rhombohedral CdCu3SnSiO8 [No. 160], -1% biaxial strain in the (0001) plane by PET-OMat-S (machine-learned potential) => mean atomic volume 12 Å³ per atom
rhombohedral ordered Cd0.5Zn0.5O [No. 160], -1% biaxial strain in the (0001) plane by GGA-PBEsol => mean atomic volume 14 Å³ per atom
orthorhombic CaCO3 [No. 62], +2.4% biaxial strain in the (001) plane by SevenNet-0+D3(BJ) (machine-learned potential) => mean atomic volume 13 Å³ per atom [experiment: unstrained CaCO3 (Pnma): volume = 12.52 Å³/atom (diffraction)]
NbW2MoSe8 [Pmm2] by GFN1-xTB (tight binding) => mean atomic volume 19 Å³ per atom
orthorhombic Ta2NbAl6 [No. 21] by PET-OMat-S (machine-learned potential) => mean atomic volume 17 Å³ per atom
pyrite-type PtP2 [Pa-3] by GGA-PBE => mean atomic volume 16 Å³ per atom [experiment: volume = 15.40 Å³/atom (diffraction)]
tetragonal NiAg3 [No. 139] by r²SCAN => mean atomic volume 16 Å³ per atom
alpha-Si3N4, +1.6% biaxial strain in the (10-10) plane by GFN1-xTB (tight binding) => mean atomic volume 12 Å³ per atom [experiment: unstrained Si3N4 (P31c): volume = 10.49 Å³/atom (diffraction)]
cubic KBaSnNbO6 [No. 216] by MACE-MPA-0 (machine-learned potential) => mean atomic volume 14 Å³ per atom
BiSeI [Pnma], +1.6% uniaxial strain along [010] by PET-OMAD-S+D3(BJ) (machine-learned potential) => mean atomic volume 29 Å³ per atom [experiment: unstrained BiSeI (Pnma): volume = 32.34 Å³/atom (293 K, diffraction)]
cubic CdS [No. 216], -0.5% biaxial strain in the (110) plane by PET-OMAD-S (machine-learned potential) => mean atomic volume 25 Å³ per atom [experiment: unstrained CdS (F-43m): volume = 24.81 Å³/atom (diffraction)]
tetragonal LaCuOSe [No. 129] by GGA-PBEsol => mean atomic volume 17 Å³ per atom [experiment: volume = 18.19 Å³/atom (diffraction)]
orthorhombic Ru2CoCu [No. 47], +3% biaxial strain in the (001) plane by MACE-MPA-0 (machine-learned potential) => mean atomic volume 13 Å³ per atom
vacancy-ordered double perovskite Rb2SnCl6 [No. 225] by PET-MAD-S 1.6 (machine-learned potential) => mean atomic volume 29 Å³ per atom [experiment: volume = 28.94 Å³/atom (diffraction)]
AuCu3-type LuGa3 by LDA => mean atomic volume 17 Å³ per atom [experiment: volume = 18.11 Å³/atom (diffraction)]
tetragonal ordered Zr0.75Hf0.25O2 [No. 123], at 1.5 GPa by r²SCAN+SOC => mean atomic volume 11 Å³ per atom
tetragonal ordered ZnS0.5Se0.5 [No. 115] by CHGNet 0.3.0+D3(BJ) (machine-learned potential) => mean atomic volume 21 Å³ per atom
BaSb2 [P21/m] by PBE+D3(BJ) => mean atomic volume 34 Å³ per atom
orthorhombic TiTaWAl9 [No. 42] by revTPSS => mean atomic volume 15 Å³ per atom
trigonal Ru2PtAg [No. 156], +3% biaxial strain in the (0001) plane by GGA-PBEsol => mean atomic volume 15 Å³ per atom
orthorhombic CoAuAg2 [No. 25] by GGA-PBE => mean atomic volume 16 Å³ per atom
monoclinic HfNbSi2O8 [No. 3], -1.2% uniaxial strain along [100] by PET-OMAD-S (machine-learned potential) => mean atomic volume 11 Å³ per atom
hexagonal VN [No. 186], +1.5% biaxial strain in the (0001) plane by GGA-PBE => mean atomic volume 11 Å³ per atom [experiment: unstrained VN (Fm-3m): volume = 8.79 Å³/atom (diffraction)]
cubic ErGa3 [No. 221], at 10 GPa by AM05+U => mean atomic volume 16 Å³ per atom [experiment: ErGa3 (Pm-3m) at ambient pressure: volume = 18.67 Å³/atom (diffraction)]